{"formula": "WBa₃O₅Cl₂", "sg": "Imm2", "xc": "r2SCAN", "V/N [Å³/atom]": 21}
{"formula": "ordered Ge₀.₅Si₀.₅O₂", "sg": "I4₁md", "xc": "r2SCAN", "V/N [Å³/atom]": 9}
{"formula": "ZrInS₂", "sg": "R3m", "xc": "r2SCAN", "V/N [Å³/atom]": 23}
{"formula": "Ta₂BS₂", "sg": "P-3m1", "xc": "PBE", "V/N [Å³/atom]": 18}
{"formula": "KP2", "sg": "Cmcm", "xc": "r2SCAN+rVV10", "V/N [Å³/atom]": 29}
{"formula": "TaAgO₃", "sg": "P-1", "expt.": "TaAgO3 (R3c): volume 12.10 Å³/atom (diffraction)", "xc": "r2SCAN", "V/N [Å³/atom]": 14}
{"formula": "SrSiN₂", "sg": "P2₁/c", "expt.": "volume 13.71 Å³/atom (150 K, diffraction)", "xc": "r2SCAN+rVV10", "V/N [Å³/atom]": 14}
{"formula": "ZrHfN₂Se", "sg": "P-3m1", "xc": "r2SCAN", "V/N [Å³/atom]": 15}
{"formula": "InTlCs₂F₆", "sg": "Fm-3m", "xc": "r2SCAN", "V/N [Å³/atom]": 21}
{"formula": "IrCaSi₃", "sg": "I4mm", "xc": "r2SCAN+rVV10", "V/N [Å³/atom]": 17}
{"formula": "Ni6Ga2C", "sg": "Fm-3m", "xc": "r2SCAN", "V/N [Å³/atom]": 11}
{"formula": "PtBeSe₂", "sg": "P4₂/mmc", "xc": "r2SCAN", "V/N [Å³/atom]": 19}
{"formula": "TaZrCuSe₅", "sg": "Cmc2₁", "xc": "r2SCAN+rVV10", "V/N [Å³/atom]": 24}
{"formula": "Rb2NaLuF6", "sg": "Fm-3m", "xc": "r2SCAN", "V/N [Å³/atom]": 17}
{"formula": "Mg₂LaP₂", "sg": "P-3m1", "xc": "PBE", "V/N [Å³/atom]": 22}
{"formula": "Ga₂Mg", "sg": "Imma", "expt.": "Ga2Mg (P63/mmc): volume 19.01 Å³/atom (diffraction)", "xc": "PBEsol", "V/N [Å³/atom]": 18}
{"formula": "GeSbTe₃", "sg": "R-3", "xc": "r2SCAN+D4", "V/N [Å³/atom]": 33}
{"formula": "Al₂GaRu₂", "sg": "I4/mmm", "xc": "r2SCAN", "V/N [Å³/atom]": 14}
{"formula": "ScHgCl₄", "sg": "P-1", "xc": "r2SCAN+rVV10", "V/N [Å³/atom]": 25}
{"formula": "W₃O₁₂B₂", "sg": "P1", "xc": "r2SCAN", "V/N [Å³/atom]": 15}
{"formula": "BaY2PdO5", "sg": "P4/mbm", "expt.": "volume 13.78 Å³/atom (diffraction)", "xc": "r2SCAN", "V/N [Å³/atom]": 14}
{"formula": "CuMg", "sg": "Pm-3m", "case": "without spin polarization", "xc": "r2SCAN", "V/N [Å³/atom]": 15}
{"formula": "HgRaLi₁₂", "sg": "Fm-3c", "xc": "r2SCAN", "V/N [Å³/atom]": 25}
{"formula": "InScCu₂O₄", "sg": "R-3m", "xc": "HSE06", "V/N [Å³/atom]": 13}